{"formula": "In3GaNAs3", "sg": "R3m", "xc": "DFT-PBE", "V/N [Å³/atom]": 25.1}
{"formula": "VAlO3", "sg": "R3c", "case": "spins alternating (10-10) planes", "xc": "DFT-PBE", "V/N [Å³/atom]": 9.5}
{"formula": "SrPbTi2O6", "sg": "P4/mmm", "case": "-3% biaxial strain in the (001) plane", "xc": "MACE-MPA-0 (machine-learned potential)", "V/N [Å³/atom]": 12.0}
{"formula": "C54 TiSi2", "case": "at 12 GPa", "xc": "DFT-PBE", "V/N [Å³/atom]": 13.2, "experiment": "TiSi2 (Fddd) at ambient pressure: volume 14.14 Å³/atom (diffraction)"}
{"formula": "MnSe2O6", "sg": "P2_1/c", "xc": "PET-OMat-S (machine-learned potential)", "V/N [Å³/atom]": 14.7}
{"formula": "ordered In0.75Ga0.25N", "sg": "P3m1", "xc": "DFT-PBEsol", "V/N [Å³/atom]": 14.5}
{"formula": "NbPtTe4", "sg": "P2/m", "xc": "PBE+D3(BJ)", "V/N [Å³/atom]": 25.8}
{"formula": "Ge2Si", "sg": "Imm2", "case": "at 2 GPa", "xc": "DFT (LDA)", "V/N [Å³/atom]": 20.5}
{"formula": "CuInO2", "sg": "P4mm", "xc": "PBE+D3(BJ)", "V/N [Å³/atom]": 12.1, "experiment": "CuInO2 (R-3m): volume 13.60 Å³/atom (diffraction)"}
{"formula": "BiSe3", "sg": "P4/mmm", "xc": "PET-OMAD-S (machine-learned potential)", "V/N [Å³/atom]": 24.9}
{"formula": "Nb6CN5", "sg": "C2/m", "xc": "DFT-PBEsol", "V/N [Å³/atom]": 10.6}
{"formula": "KAsO2", "sg": "R-3m", "xc": "RPBE", "V/N [Å³/atom]": 15.5, "experiment": "KAsO2 (Pbcm): volume 18.03 Å³/atom (diffraction)"}
{"formula": "AuInSeTe", "sg": "P3m1", "case": "at 2 GPa", "xc": "PBEsol+D3(BJ)", "V/N [Å³/atom]": 27.8}
{"formula": "stishovite (SiO2)", "sg": "P4_2/mnm", "case": "+1.2% [110] uniaxial strain", "xc": "BKS (force field)", "V/N [Å³/atom]": 7.7, "experiment": "unstrained SiO2 (P42/mnm): volume 7.77 Å³/atom (diffraction)"}
{"formula": "CoSi2", "sg": "I4/mmm", "xc": "SevenNet-l3i5 (machine-learned potential)", "remark": "doubtful: it relaxed to a cell whose proportions differ from the given one's by over 8%", "V/N [Å³/atom]": 11.4, "experiment": "CoSi2 (Fm-3m): volume 12.87 Å³/atom (diffraction)"}
{"formula": "ordered Al0.75Ga0.25N", "sg": "Pm-3m", "case": "at 4 GPa", "xc": "revPBE", "V/N [Å³/atom]": 8.7}
{"formula": "Ga2PAs", "sg": "P3m1", "xc": "PBE+D3", "V/N [Å³/atom]": 22.2}
{"formula": "ordered HgS0.5Se0.5", "sg": "P3m1", "case": "biaxially strained by -2% in the (0001) plane", "xc": "WC", "V/N [Å³/atom]": 27.3}
{"formula": "α-Sc", "xc": "DFT-r2SCAN", "V/N [Å³/atom]": 25.0, "experiment": "volume 25.00 Å³/atom (diffraction)"}
{"formula": "K2PbCuCl6", "sg": "Fm-3m", "xc": "DFT-PBEsol", "V/N [Å³/atom]": 26.8}
{"formula": "HfTaN2", "sg": "Amm2", "case": "+3% [001] uniaxial strain", "xc": "DFT-r2SCAN", "V/N [Å³/atom]": 11.3}
{"formula": "MgSnN2", "sg": "R3m", "xc": "BLYP", "V/N [Å³/atom]": 15.4}
{"formula": "CdSnS2", "sg": "P4mm", "xc": "rev-vdW-DF2", "V/N [Å³/atom]": 24.4}
{"formula": "beta-Cr2N", "sg": "P-31m", "xc": "DFT-PBEsol", "V/N [Å³/atom]": 9.3, "experiment": "volume 9.97 Å³/atom (diffraction)"}
{"formula": "ordered WS0.75Se0.5Te0.75", "sg": "Pm", "case": "biaxially strained by +3% in the (001) plane", "xc": "optB88-vdW", "V/N [Å³/atom]": 24.4}
{"formula": "Fe2Co3PtNi6", "sg": "Pm", "case": "-2% biaxial strain in the (010) plane", "xc": "SevenNet-0 (machine-learned potential)", "V/N [Å³/atom]": 11.2}
{"formula": "RuCo2TiSi8", "sg": "Pmmm", "xc": "DFT-PBEsol", "V/N [Å³/atom]": 13.6}
{"formula": "GeBiSbTe4", "sg": "P2", "xc": "SevenNet-l3i5 (machine-learned potential)", "V/N [Å³/atom]": 34.0}
{"formula": "Sc3V3Tl2C2", "sg": "P-4m2", "case": "biaxially strained by -1% in the (110) plane", "xc": "PET-OMat-S (machine-learned potential)", "V/N [Å³/atom]": 16.0}
{"formula": "zinc-blende AlP", "sg": "F-43m", "case": "+1.5% uniaxial strain along [001]", "xc": "DFT-PBEsol", "V/N [Å³/atom]": 20.5}
{"formula": "wurtzite SiC", "xc": "GFN1-xTB (tight binding)", "V/N [Å³/atom]": 11.3, "experiment": "volume 10.34 Å³/atom (diffraction)"}
{"formula": "Ge2Si2C", "sg": "R3m", "case": "biaxially strained by -2% in the (0001) plane", "xc": "MACE-MPA-0 (machine-learned potential)", "V/N [Å³/atom]": 16.8}